{"compound": "SrAuScSe3", "space_group": "Pnma, orthorhombic", "method": "r²SCAN", "atomic volume [Å^3/atom]": 24}
{"compound": "monoclinic WO2", "space_group": "P21/c, monoclinic", "method": "r²SCAN+U", "atomic volume [Å^3/atom]": 11, "experiment": "volume 11.09 Å³/atom (diffraction)"}
{"compound": "Ba8Ag3Au2", "space_group": "Cmmm", "method": "r²SCAN", "atomic volume [Å^3/atom]": 40}
{"compound": "NaInP2S6", "space_group": "Fdd2, orthorhombic", "method": "r²SCAN+rVV10", "atomic volume [Å^3/atom]": 25}
{"compound": "La2Ag2O5", "space_group": "C2/m", "method": "r²SCAN", "atomic volume [Å^3/atom]": 15}
{"compound": "Mg5HfIr6", "space_group": "Cmmm", "method": "r²SCAN", "atomic volume [Å^3/atom]": 15}
{"compound": "Y10Si6B", "space_group": "P-31m, trigonal", "method": "r²SCAN", "atomic volume [Å^3/atom]": 24}
{"compound": "C10H14Cu2I2N4Se2", "space_group": "P21/c, monoclinic", "method": "r²SCAN+rVV10", "atomic volume [Å^3/atom]": 12, "experiment": "volume 12.27 Å³/atom (298 K, diffraction)"}
{"compound": "Rb4AcPa3O12", "space_group": "Im-3m, cubic", "method": "r²SCAN", "atomic volume [Å^3/atom]": 18}
{"compound": "RbNbOBr2Cl2", "space_group": "C2, monoclinic", "method": "r²SCAN+rVV10", "atomic volume [Å^3/atom]": 26}
{"compound": "Li6CuF12", "space_group": "R-3", "method": "r²SCAN", "atomic volume [Å^3/atom]": 10}
{"compound": "NbTe3", "space_group": "Cmcm, orthorhombic", "method": "r²SCAN+rVV10", "atomic volume [Å^3/atom]": 28}
{"compound": "Sr4Ag2Au5", "space_group": "P2/m, monoclinic", "method": "r²SCAN", "atomic volume [Å^3/atom]": 27}
{"compound": "SrTe2", "space_group": "C2/c, monoclinic", "method": "r²SCAN+rVV10", "atomic volume [Å^3/atom]": 36}
{"compound": "HfNiC", "space_group": "P-62m, hexagonal", "method": "r²SCAN", "atomic volume [Å^3/atom]": 11}
{"compound": "Mn5Rh6Ga", "space_group": "Immm, orthorhombic", "method": "r²SCAN", "atomic volume [Å^3/atom]": 14}
{"compound": "Li3Tl3CrBr8", "space_group": "C2/m", "method": "r²SCAN+U+rVV10", "atomic volume [Å^3/atom]": 28}
{"compound": "YRu2", "space_group": "P63/mmc, hexagonal", "method": "r²SCAN", "atomic volume [Å^3/atom]": 18}
{"compound": "C14H12O2", "space_group": "P-1", "method": "r²SCAN+rVV10", "atomic volume [Å^3/atom]": 9}
{"compound": "ordered MgTa0.5Nb1.5N3", "space_group": "C2/m, monoclinic", "method": "r²SCAN", "atomic volume [Å^3/atom]": 10}
{"compound": "K3Tl3PtO8", "space_group": "R-3m", "method": "r²SCAN", "atomic volume [Å^3/atom]": 16}
{"compound": "TiCoAl", "space_group": "Pnma, orthorhombic", "method": "r²SCAN", "atomic volume [Å^3/atom]": 14}
{"compound": "Rb2SnTe3", "space_group": "P-1, triclinic", "method": "r²SCAN+rVV10", "atomic volume [Å^3/atom]": 42}
{"compound": "CrAuSn4", "space_group": "P4/mcc, tetragonal", "method": "r²SCAN", "atomic volume [Å^3/atom]": 23}